HSE06 hybrid DFT predicts that monoclinic CsRbAu₂Te₂ (space group P2/m, no. 10) (superlattice, 2/2 stacking) has a theoretical band gap of 1.71 eV. PBE+D3(BJ) gives ZrSe2 (space group P-3m1) a theoretical band gap of 0.00 eV. In experiments on ZrSe2 (P-3m1), the band gap is 1.12 eV (single crystal, optical absorption). HSE03 predicts that monoclinic wolframite ScNbO₄ has a theoretical band gap of 4.97 eV. As measured, it has a band gap of 4.8 eV (monoclinic wolframite-type, powder, UV-vis diffuse reflectance). TPSS gives orthorhombic BaSrZrSnO₆ (space group Pmmm, no. 47) (superlattice, 1/1 stacking) a theoretical band gap of 3.37 eV. r2SCAN+rVV10 predicts that orthorhombic La₂Pt₂SiGe (space group Pmm2, no. 25) (superlattice, 2/2 stacking) has a theoretical band gap of 0.00 eV. HSE06+D3(BJ) gives a two-dimensional crystal of Bi₂S₃ (parallel-stacked bilayer, S on top of Bi) a theoretical band gap of 1.42 eV. HSE06@PBE predicts that rhombohedral ZnCdC₂O₆ (space group R3̄, no. 148) (superlattice, 1/1 stacking) has a theoretical band gap of 5.28 eV. DFT-LDA predicts that a sheet of Sb2Te3 (two layers, turned 180°, Te over Te) has a theoretical band gap of 0.48 eV. HSE06 hybrid DFT predicts that rhombohedral Li₂TaNbO₆ (space group R3, no. 146) has a theoretical band gap of 4.97 eV. GW (G₀W₀@PBEsol) gives monoclinic Fe₂TeSeS₂ (space group Pm, no. 6) (superlattice, 1/1 stacking) a theoretical band gap of 0.54 eV. rSCAN gives a sheet of HfSSe (two layers, parallel, S over S) a theoretical band gap of 0.94 eV. GGA-PBEsol predicts that tetragonal MoWSi₄ (space group P4/mmm, no. 123) (superlattice, 1/1 stacking) has a theoretical band gap of 0.00 eV. GGA-PBE predicts that orthorhombic ScInAlN₃ (space group Imm2, no. 44) has a theoretical band gap of 1.86 eV. DFT-LDA gives a sheet of PtS2 (two layers, turned 180°, S over S) a theoretical band gap of 1.26 eV. r2SCAN meta-GGA gives trigonal ScAlB₂N₄ (space group P3m1, no. 156) (superlattice, 1/1 stacking) a theoretical band gap of 2.30 eV. GGA-PBEsol gives orthorhombic Ta₂Nb₂C₂TeS (space group Pmm2, no. 25) (superlattice, 1/1 stacking) a theoretical band gap of 0.00 eV.